{"formula": "C", "sg": "R-3m, no. 166", "case": "sheet, 1 layer", "xc": "LDA", "remark": "doubtful: differences from other cells or methods may come from unequal k-meshes, smearings or other settings; without LO-TO splitting", "ω_max(Γ) [cm-1]": 1614}
{"formula": "GeNiPtSi", "sg": "Pmc2_1, no. 26", "xc": "GGA-PBEsol", "remark": "without LO-TO splitting", "ω_max(Γ) [cm-1]": 394}
{"formula": "Al2As3Ga3Sb2", "sg": "I-4m2, no. 119", "xc": "GGA-PBE", "remark": "without LO-TO splitting", "ω_max(Γ) [cm-1]": 348}
{"formula": "Al3CoCu", "sg": "P3m1, no. 156", "xc": "EAM (force field)", "remark": "without LO-TO splitting", "ω_max(Γ) [cm-1]": 320}
{"formula": "AgInNi", "sg": "P3m1, no. 156", "xc": "MACE-MPA-0 (machine-learned potential)", "remark": "without LO-TO splitting", "ω_max(Γ) [cm-1]": 166}
{"formula": "F4InTi", "sg": "P-43m, no. 215", "xc": "SevenNet-0 (machine-learned potential)", "remark": "without LO-TO splitting", "ω_max(Γ) [cm-1]": 559}
{"formula": "IrNiSi2", "sg": "Pmn2_1, no. 31", "xc": "GGA-PBE", "remark": "without LO-TO splitting", "ω_max(Γ) [cm-1]": 461}
{"formula": "ordered Hf0.5Ti0.5N", "sg": "C2/m, no. 12", "xc": "PET-OMAD-S (machine-learned potential)", "remark": "without LO-TO splitting", "ω_max(Γ) [cm-1]": 632}
{"formula": "Al2Ga2InSb5", "sg": "R3m, no. 160", "xc": "MACE-MPA-0+D3(BJ) (machine-learned potential)", "remark": "without LO-TO splitting", "ω_max(Γ) [cm-1]": 300}
{"formula": "Cu3Fe", "sg": "P4/mmm, no. 123", "xc": "EAM (force field)", "remark": "without LO-TO splitting", "ω_max(Γ) [cm-1]": 277}
{"formula": "C2SiV", "sg": "R3m, no. 160", "xc": "PET-OMat-S (machine-learned potential)", "remark": "without LO-TO splitting", "ω_max(Γ) [cm-1]": 754}
{"formula": "BiSbTe3", "sg": "P2/m, no. 10", "experimental value": "BiSbTe3 (alloy, R-3m): highest zone-centre phonon 155.5 cm⁻¹ (Raman)", "xc": "SevenNet-l3i5+D3(BJ) (machine-learned potential)", "remark": "without LO-TO splitting", "ω_max(Γ) [cm-1]": 157}
{"formula": "CoFe2Pd", "sg": "P4/mmm, no. 123", "xc": "GGA-PBE", "remark": "without LO-TO splitting", "ω_max(Γ) [cm-1]": 249}
{"formula": "CeFeNiSi", "sg": "Cmcm", "xc": "PET-OMat-S (machine-learned potential)", "remark": "without LO-TO splitting", "ω_max(Γ) [cm-1]": 414}
{"formula": "N2ScY", "sg": "C2/m, no. 12", "xc": "GGA-PBE", "remark": "without LO-TO splitting", "ω_max(Γ) [cm-1]": 596}
{"formula": "C2CrTi", "sg": "R-3m, no. 166", "xc": "MACE-MPA-0 (machine-learned potential)", "remark": "without LO-TO splitting", "ω_max(Γ) [cm-1]": 614}
{"formula": "FeMnV2", "sg": "P4/mmm, no. 123", "xc": "MACE-MPA-0 (machine-learned potential)", "remark": "without LO-TO splitting", "ω_max(Γ) [cm-1]": 317}
{"formula": "MnNbO4", "sg": "I-4m2, no. 119", "xc": "PET-OMat-S (machine-learned potential)", "remark": "doubtful: it relaxed to a cell whose proportions differ from the given one's by over 8%; without LO-TO splitting", "ω_max(Γ) [cm-1]": 587}
{"formula": "Al3AsGa2Sb4", "sg": "R3m, no. 160", "xc": "GGA-PBEsol", "remark": "without LO-TO splitting", "ω_max(Γ) [cm-1]": 331}
{"formula": "BeSTeZn", "sg": "Cm, no. 8", "xc": "PET-OMat-S (machine-learned potential)", "remark": "without LO-TO splitting", "ω_max(Γ) [cm-1]": 520}
{"formula": "GeSe6Sn2", "sg": "C2/m, no. 12", "xc": "MACE-MPA-0+D3(BJ) (machine-learned potential)", "remark": "without LO-TO splitting", "ω_max(Γ) [cm-1]": 213}
{"formula": "Hf2SSe5Zr", "sg": "Cm, no. 8", "xc": "PET-OMAD-S+D3(BJ) (machine-learned potential)", "remark": "without LO-TO splitting", "ω_max(Γ) [cm-1]": 306}
{"formula": "Bi2Sb2Se3Te3", "sg": "Pm", "xc": "PBE+D4", "remark": "without LO-TO splitting", "ω_max(Γ) [cm-1]": 178}
{"formula": "PtSi2Zr", "sg": "Pmc2_1, no. 26", "xc": "GGA-PBEsol", "remark": "without LO-TO splitting", "ω_max(Γ) [cm-1]": 362}
{"formula": "GaIn5Se3Te3", "sg": "Cm, no. 8", "xc": "PET-OMat-S+D3(BJ) (machine-learned potential)", "remark": "without LO-TO splitting", "ω_max(Γ) [cm-1]": 239}
{"formula": "Sc2GaAlN4", "sg": "P4/mmm", "xc": "GGA-PBEsol", "remark": "without LO-TO splitting", "ω_max(Γ) [cm-1]": 726}
{"formula": "Al3As3Ga2P2", "sg": "Imm2, no. 44", "xc": "GGA-PBEsol", "remark": "without LO-TO splitting", "ω_max(Γ) [cm-1]": 428}
{"formula": "MgO6Zn5", "sg": "P31m, no. 157", "xc": "rigid-ion Morse (force field)", "remark": "without LO-TO splitting", "ω_max(Γ) [cm-1]": 653}
{"formula": "LaLu", "sg": "P-6m2, no. 187", "xc": "PET-OMat-S (machine-learned potential)", "remark": "without LO-TO splitting", "ω_max(Γ) [cm-1]": 74}
{"formula": "Ge2NiPd", "sg": "Pmn2_1, no. 31", "xc": "PET-OMat-S (machine-learned potential)", "remark": "without LO-TO splitting", "ω_max(Γ) [cm-1]": 254}
{"formula": "ordered Ba0.8Sr0.2", "sg": "I4/m, no. 87", "xc": "GGA-PBE", "remark": "without LO-TO splitting", "ω_max(Γ) [cm-1]": 96}
{"formula": "TiMoAl6", "sg": "C2/m", "xc": "EAM (force field)", "remark": "doubtful: it relaxed to a cell whose proportions differ from the given one's by over 8%; without LO-TO splitting", "ω_max(Γ) [cm-1]": 281}